{"compound": "Ba2O6SSr", "space_group": "#225", "method": "DFT-HSE06", "compression modulus [GPa]": 125}
{"compound": "GeHfSe", "space_group": "#129", "method": "PET-OMAD-S (machine-learned potential)", "compression modulus [GPa]": 113}
{"compound": "ordered Mg1.5Zn0.5TiO4", "space_group": "#166", "method": "rigid-ion Morse (force field)", "compression modulus [GPa]": 161}
{"compound": "S5SeSn6", "space_group": "#164", "method": "DFT (LDA)", "compression modulus [GPa]": 64}
{"compound": "B2HfO6Pb", "space_group": "#148", "method": "MACE-MPA-0 (machine-learned potential)", "compression modulus [GPa]": 105}
{"compound": "TiRhZn", "space_group": "C2/c", "method": "PET-OMat-S (machine-learned potential)", "compression modulus [GPa]": 150}
{"compound": "AlBiFeLaO6", "space_group": "#146", "method": "DFT-PBEsol", "remark": "not the ground state", "compression modulus [GPa]": 164}
{"compound": "B2BiP", "space_group": "#160", "method": "PET-OMAD-S (machine-learned potential)", "compression modulus [GPa]": 116}
{"compound": "Au4Ta", "space_group": "#12", "method": "SevenNet-l3i5 (machine-learned potential)", "remark": "doubtful: it relaxed to a cell whose proportions differ from the given one's by over 8%", "compression modulus [GPa]": 166}
{"compound": "CuSnSr", "space_group": "#129", "method": "DFT-HSE06", "compression modulus [GPa]": 43}
{"compound": "Ba3Tl2O5Se", "space_group": "P4/mmm", "method": "DFT-PBEsol", "compression modulus [GPa]": 64}
{"compound": "3C-silicon carbide", "experiment": "bulk modulus = 221 GPa (zinc-blende (B3, 3C), powder, 300 K, in situ synchrotron XRD)", "method": "AFQMC", "compression modulus [GPa]": 226}
{"compound": "Al2B2GaP5", "space_group": "#8", "method": "SevenNet-0 (machine-learned potential)", "compression modulus [GPa]": 94}
{"compound": "Ag2CuPt", "space_group": "#65", "method": "PET-OMat-S (machine-learned potential)", "compression modulus [GPa]": 134}
{"compound": "CuPdTi2", "space_group": "#123", "method": "DFT-HSE06", "compression modulus [GPa]": 157}
{"compound": "Ta2PtAl3", "space_group": "R-3m", "method": "MACE-MPA-0 (machine-learned potential)", "compression modulus [GPa]": 209}